First-principles data

MACE-MPA-0 (a learned potential that was trained on PBE), at its own relaxed structure and not DFT's predicts that Cs2CO3 (space group P21/c, #14) has a volume of 23.0 Å³/atom. Experiment gives it a volume of 21.21 Å³/atom (diffraction).
r2SCAN-L gives Nb5Ge3 (space group I4/mcm, #140) a volume of 16.7 Å³/atom.
DFT (PBEsol) predicts that CdSiP2 chalcopyrite has a volume of 20.9 Å³/atom.
DFT (r2SCAN) gives CdI2-type CoI2 a volume of 32.6 Å³/atom.
PBE0 predicts that TmAu2 (space group I4/mmm, #139) has a volume of 20.1 Å³/atom. Experiment gives TmAu2 (I4/mmm) a volume of 19.69 Å³/atom (diffraction).
revPBE+D3 predicts that orthorhombic Co2Si has a volume of 10.1 Å³/atom. When Co2Si (Pnma) is measured, the volume is 10.89 Å³/atom (diffraction).
MACE-MPA-0 (a learned potential that was trained on PBE), at its own relaxed structure and not DFT's gives ZrIrSn (space group P-62c, #190) a volume of 19.4 Å³/atom. Experiment gives ZrIrSn (P-62m) a volume of 18.88 Å³/atom (diffraction).
SCAN gives Mn5Si3-type Y5Si3 a volume of 24.7 Å³/atom.
BLYP predicts that TiAu2 (space group I4/mmm) has a volume of 18.3 Å³/atom. Experiment gives TiAu2 (I4/mmm) a volume of 16.74 Å³/atom (diffraction).
RPBE gives rock-salt AgF (space group Fm-3m, #225) a volume of 17.2 Å³/atom. Experimentally, AgF (Fm-3m) has a volume of 14.89 Å³/atom (diffraction).
hybrid DFT (HSE06) predicts that K2Mo3O10 (space group C2/c) has a volume of 17.1 Å³/atom. Experiment gives it a volume of 16.02 Å³/atom (diffraction).
vdW-DF2 gives alpha-Co2SiO4 a volume of 11.3 Å³/atom. In experiments on it, the volume is 10.62 Å³/atom (diffraction).
PET-OMATPES (a learned potential that was trained on r2SCAN), at its own relaxed structure and not DFT's predicts that LuNi (space group Pnma, #62) has a volume of 18.3 Å³/atom.
DFT (r2SCAN) gives LiOH (space group P4/nmm, #129) a volume of 8.8 Å³/atom. Experiment gives it a volume of 9.08 Å³/atom (diffraction).
HSEsol gives NbNi3 (space group Pmmn, #59) a volume of 11.6 Å³/atom. As measured, it has a volume of 12.44 Å³/atom (diffraction).
hybrid DFT (HSE06) predicts that FeB-type TiSi has a volume of 14.6 Å³/atom.
DFT (PBEsol) predicts that HfPtSn (space group F-43m, #216) has a volume of 20.9 Å³/atom. In the lab, it shows a volume of 20.94 Å³/atom (diffraction).
DFT (r2SCAN) gives SiP2O7 (space group Pa-3) a volume of 11.2 Å³/atom. Measurements on SiP2O7 (P21/c) find a volume of 11.01 Å³/atom (diffraction).
r2SCAN+D4 predicts that GdPd3 (space group Pm-3m, #221) has a volume of 17.3 Å³/atom. Measurements on it find a volume of 16.98 Å³/atom (diffraction).
DFT (PBE) predicts that ZrSeS (space group P3m1) has a volume of 27.7 Å³/atom.
PBE+D3 gives rutile SnO2 (space group P42/mnm, #136) a volume of 12.4 Å³/atom. As measured, it has a volume of 11.97 Å³/atom (diffraction).
DFT (LDA) predicts that Tl2Hg3Te4 (space group C2/c, #15) has a volume of 29.7 Å³/atom. Experimentally, Tl2Hg3Te4 (C2/c) has a volume of 31.42 Å³/atom (293 K, diffraction).
HSEsol gives ZnSeO3 (space group Pbca) a volume of 13.2 Å³/atom. As measured, it has a volume of 13.40 Å³/atom (diffraction).
revPBE predicts that Cs3As (space group P63cm, #185) has a volume of 54.7 Å³/atom. Experimentally, it has a volume of 46.77 Å³/atom (293 K, diffraction).